Calculated properties

At the HSE level, Ge₃As₂Te₃ [R3m] shows a computed band gap of 0.23 eV.

At the r²SCAN level, Hf₆MgY₂O₁₆ [R-3] shows a shear modulus of 100 GPa and a Young's modulus of 257 GPa.

According to HSE, LaTlS₂ [R-3m] (temperature: 300) has a lattice thermal conductivity along c at 300 K by the Boltzmann equation in HSE06 of 0.57 W/(m K).

At the r²SCAN level, Al₃Cu₈Ni₁₂B₆ [Fm-3m] shows a magnetic moment of 0.00 μB/atom.

According to Boltzmann equation in r2SCAN, Ga₄InN₅ [P2₁] has a share of the lattice thermal conductivity that is tunnelling between modes at 300 K by the Boltzmann equation in r2SCAN of 0.26 %, a ratio of the best direction's lattice thermal conductivity to the worst's at 300 K by the Boltzmann equation in r2SCAN of 1.26, a lattice thermal conductivity in its worst direction at 300 K by the Boltzmann equation in r2SCAN of 65.29 W/(m K), a mean width of the phonons, as a share of their frequency, at 300 K by the Boltzmann equation in r2SCAN of 0.22 % and a mean lattice thermal conductivity in r2SCAN at 300 K of 72.6 W/(m K). As measured, Ga4InN5 (alloy, P63mc) has a thermal conductivity of 4.7 W/(m K) (film, doped, 125 nm, along c, 295 K, time-domain thermoreflectance).

According to r²SCAN, Ga₃Cu₃Mo [R-3m] has a root-mean-square Fermi velocity of 2.76 10⁵ m/s, a plasma frequency along a of 2.05 eV, a plasma frequency along b of 2.05 eV and a plasma frequency along c of 2.88 eV.

At the r²SCAN level, GaCoMo [F-43m] shows a bulk modulus of 202 GPa.

According to HSE06, intrinsic part, bands filled at 300 K, In4Bi3Sb [P-43m] has a spin Hall conductivity in HSE06 of 33 ħ/e S/cm and a spin Hall conductivity in HSE06 with the spin along its own flow of 0 ħ/e S/cm.

According to Meep, on r2SCAN with the gap of HSE06, PbLaBi3Nb2O11Te [P21] (gap: HSE06, wavelength: 273, period: 110, width: 33, height: 165) has a wire-grid extinction ratio at 273 nm of 39.3 dB and a wire-grid transmittance at 273 nm of 37 %.

According to r²SCAN, La3Ga3Al2O12 [Ia-3d] has a formation energy of -3.04 eV/atom.

According to optB86b-vdW, LaBi2Te4I [P3m1] has a volume of 37.5 Å³/atom.

According to Meep, on r2SCAN, SnAu₂Y [Fm-3m] has a contrast of the mask's dense lines of 94.4 % and a mask's difference in best focus between two pitches of 9.0 nm.